First-principles data

Crystal  Symmetry  Case  expt.  Functional  Remark  Result
CsAsI4  Cmmm  -  -  DFT (r2SCAN)  -  computed band gap 1.19 eV
TiSiO$_{4}$  Cc, No. 9  -  -  MACE-MPA-0 (machine-learned potential)  -  maximum zone-centre vibrational frequency of the computational cell 1042 cm⁻¹
In$_{2}$CS  P3m1, No. 156  -  -  PBE0  -  computed minimum direct energy gap 1.134 eV
TaNbSb2O10  Pm  -0.75% biaxial strain in the (100) plane  -  DFT (PBEsol)  -  computed band gap 1.43 eV
GaAlP2  R3m  -  -  DFT (PBE)  -  cell volume per atom 20.9 Å^3/atom
RbLiF2  C2/c  +2% uniaxial strain along [100]  -  DFT (PBEsol)  doubtful  hole effective mass m$_{h}$* harmonically averaged over directions 5.734 mₑ
PdNi3Ge2Si2  Pm  at 2.5 GPa  -  DFT (PBEsol)  -  unit-cell parameter a 5.362 angstrom; b 3.370 angstrom; c lattice constant 5.752 angstrom; crystallographic density D$_{x}$ 7.732 g/cm³; mean NN distance 2.327 angstrom; minimum distance from Pd to its nearest neighbors 2.424 angstrom
WMo$_{3}$S$_{7}$Se  P3m1, No. 156  +1% biaxial strain parallel to (0001)  -  vdW-DF-C09  -  hole effective mass m$_{h}$* harmonically averaged over directions 0.798 mₑ
TiAl$_{2}$  Fm$\bar{3}$m, No. 225  -  -  DFT (PBE)  doubtful  electronic density of states near the Fermi level (within about 0.2 eV) 0.663 states/eV per atom
HfVTi$_{2}$O$_{8}$  Cmm2, No. 35  -  -  DFT (PBEsol)  -  magnetization M 0.08 μ_B/atom
HgSc₂S₄  P-42m  -  -  HSEsol  -  computed minimum direct energy gap 2.521 eV
Cs$_{2}$LiGaCl$_{6}$  Fm$\bar{3}$m, No. 225  -  -  DFT (PBEsol)  -  K$_{0}$ 26 GPa
CaH2O2  P-3m1  +1.5% biaxial strain in the (0001) plane  -  PBE+D3(BJ)  -  low-frequency dielectric constant 9.6
Ba$_{3}$Hf$_{3}$Al$_{2}$  P$\bar{4}$m2, No. 115  -  -  PET-MAD-S 1.6 (machine-learned potential)  without LO-TO splitting  top zone-centre optical mode 228 cm⁻¹
TiPtSi$_{2}$  Pmmm, No. 47  -  -  SCAN  doubtful: it includes the strain energy of another functional's geometry  heat of formation -0.65 eV atom⁻¹
InGaZnO$_{4}$  R3m, No. 160  -0.8% biaxial strain parallel to (0001)  -  r²SCAN+rVV10  doubtful  hole effective mass m$_{h}$* harmonically averaged over directions 1.182 mₑ
Cs$_{2}$ZnBr$_{4}$  Pnma, No. 62  +1% [010] uniaxial strain  -  DFT (r2SCAN)  -  hole effective mass m$_{h}$* harmonically averaged over directions 1.160 mₑ
LiAsCr$_{4}$O$_{8}$  Imm2, No. 44  -  -  PW91  doubtful  hole effective mass m$_{h}$* harmonically averaged over directions 1.981 mₑ
ScInGa$_{2}$O$_{6}$  P$\bar{3}$m1, No. 164  -  -  DFT (PBEsol)  -  electron effective mass m* 0.28 mₑ
TaHfW$_{2}$N$_{4}$  Pmm2, No. 25  Pmm2 site ordering, fraction of unlike pairs = 67%  -  DFT (r2SCAN)  -  unit-cell parameter a 2.939 angstrom; b 5.752 angstrom; c lattice constant 5.060 angstrom; crystallographic density D$_{x}$ 15.21 g/cm³; mean NN distance 2.201 angstrom
Ta$_{3}$Mo$_{3}$Co$_{7}$  R3m, No. 160  -  -  MACE-MPA-0 (machine-learned potential)  -  G$_{VRH}$ 86.18 GPa; Young's modulus E in the Hill approximation 229.2 GPa; elastic stiffness constant C$_{11}$ 341.0 GPa; elastic stiffness constant C$_{12}$ 166.1 GPa; elastic stiffness constant C$_{13}$ 154.4 GPa; elastic stiffness constant C$_{33}$ 390.0 GPa
ordered HgS$_{0.6}$Se$_{0.4}$  Cm, No. 8  -  -  DFT (PBEsol)  -  average nearest-neighbor distance at the 4-coordinate Hg site 2.589 angstrom
anatase-type SnO$_{2}$  -  -  SnO2 (P42/mnm): volume 11.92 Å³/atom (diffraction)  PET-MAD-S 1.6+D3(BJ) (machine-learned potential)  -  cell volume per atom 13.6 Å^3/atom
SbNbO$_{4}$  Cmmm, No. 65  -  SbNbO4 (Pna21): volume 13.47 Å³/atom (diffraction)  SevenNet-0 (machine-learned potential)  -  cell volume per atom 13.9 Å^3/atom
Cs$_{2}$RbCl$_{3}$  I4/mmm, No. 139  -  -  DFT (PBE)  -  electron effective mass m* 0.43 mₑ
CoAgCuPd  P3m1, No. 156  +1.6% biaxial strain parallel to (0001)  -  SevenNet-l3i5 (machine-learned potential)  -  cell volume per atom 15.9 Å^3/atom
Tl$_{8}$C$_{4}$Te$_{2}$SeS  R3m, No. 160  under biaxial strain of +2% in the (11$\bar{2}$0) plane, other dimensions fixed  -  DFT (PBEsol)  -  mean NN distance 2.419 angstrom; minimum distance from S to its nearest neighbors 2.663 angstrom; d$_{max}$ from S to its first coordination shell 2.888 angstrom
NbN  Fm-3m  -  volume 10.57 Å³/atom (diffraction)  PW91  -  cell volume per atom 10.8 Å^3/atom
Cd$_{2}$Mn$_{3}$O$_{8}$  C2/m, No. 12  -3% biaxial strain parallel to (010)  -  PET-OMat-S (machine-learned potential)  -  elastic strain energy 17.09 meV per atom; mean in-plane stress σ$_{∥}$ (positive = tensile) -7.825 GPa
Na2SrTa2Te7  I4/mmm  -  -  DFT (PBEsol)  -  electronic density of states near the Fermi level (within about 0.4 eV) 0.578 states/eV per atom
violarite (FeNi2S4)  Fd-3m  -1% biaxial strain in the (110) plane  unstrained FeNi2S4 (violarite, spinel type, Fd-3m): density 4.725 g/cm³ (298 K, X-ray diffraction)  DFT (PBEsol)  -  crystallographic density D$_{x}$ 5.118 g/cm³; mean NN distance 2.127 angstrom; minimum distance from S to its nearest neighbors 2.077 angstrom; d$_{max}$ from S to its first coordination shell 2.261 angstrom; lattice strain perpendicular to the (110) planes 1.074 %
Cs$_{2}$CuPBr$_{6}$  P4/mmm, No. 123  -  -  DFT (r2SCAN)  -  crystallographic density D$_{x}$ 4.646 g/cm³; mean NN distance 2.813 angstrom; unit-cell parameter a 5.203 angstrom; c lattice constant 11.09 angstrom; average nearest-neighbor distance at the 4-coordinate Cu site 2.602 angstrom